kesterite SnZnCu₂Se₄ by PET-OMAD-S (machine-learned potential) -> mean lattice thermal conductivity at 300 K 6.459 W/(m K), lattice thermal conductivity across the c axis at 300 K 6.390 W/(m K), lattice thermal conductivity along the c axis at 300 K 6.596 W/(m K), mean lattice thermal conductivity at 300 K with a single isotope of each element 6.543 W/(m K); vs experimental value: thermal conductivity = 3.2 W/(m K), thermal conductivity = 3.3 W/(m K) (300 K)